Calculated properties

| Crystal | Space group | Case | experimental value | Functional | Remark | Result |
|---|---|---|---|---|---|---|
| tetragonal Zn3Al | P4/mmm, #123 | - | - | MACE-MPA-0 (machine-learned potential) | - | energy of formation 0.03 eV per atom |
| Sn11Si | C2 | - | - | HSE06 | - | median energy of the optical transitions 2.129 eV |
| Fe3Al2B2 | Cmmm | (110) surface, 8.5 Å film | - | HISS | - | calculated band gap 0.00 eV |
| monoclinic CaScCuSe3 | P21/m, #11 | - | - | HSE06 | - | energy of formation -1.64 eV per atom |
| HfZrSn | P4/nmm | - | - | MACE-MPA-0 (machine-learned potential) | - | bulk modulus 103 GPa |
| monoclinic KLaHfZrO6 | Cm, #8 | - | - | PBEsol | - | energy of formation -3.20 eV per atom |
| trigonal CdHg2Zn3Te6 | P31m, #157 | - | - | PBEsol | - | energy of formation -0.28 eV per atom |
| Ni3InAl2 | P4/mmm | (110) surface, 4.1 Å film | - | LDA | - | calculated band gap 0.00 eV |
| alpha-PbO2-type SnO2 | Pbcn | - | SnO2 (P42/mnm): volume = 11.91 Å³/atom (diffraction) | PBEsol | - | volume 11.9 Å³ per atom |
| AuAl | Pnma | Fe substituting for Au, 25% Fe | - | LDA | - | density of states within about 0.4 eV of the Fermi level 0.478 states/eV per atom; spin polarisation near the Fermi level -40.94 %; net spin moment of the cell 1.362 μB; largest spin moment on one atom 1.486 μB |
| K2CeCuAgS4 | Cm | - | - | PET-OMat-S (machine-learned potential) | - | transverse speed of sound in a polycrystal 1.940 km/s; elastic Debye temperature 222.7 K |
| Ca2ZrPd9 | P4/mmm | neutral Zr-on-Ca antisite, 24-atom cell | - | OFR2 | - | density of states within about 0.4 eV of the Fermi level 0.625 states/eV per atom |
| BeCdHgS3 | P3m1 | (11-20) surface, 7.8 Å film | - | HSE06 | - | electron affinity 3.86 eV |
| orthorhombic LaScC (010) | Pmmn, #59 | 18.3 Å thick layer | - | vdW-DF3-opt1 | doubtful: it includes the strain energy of another functional's geometry | surface energy 1.02 J/m² |
| tetragonal CdHgS2 (110) | I-42d, #122 | 6.2 Å thick layer | - | r2SCAN+SOC | - | electron affinity 4.29 eV |
| monoclinic Y2VO5 | C2/c, #15 | Cr_V, 1 out of 4 | - | r2SCAN | - | substitution energy 1.50 eV |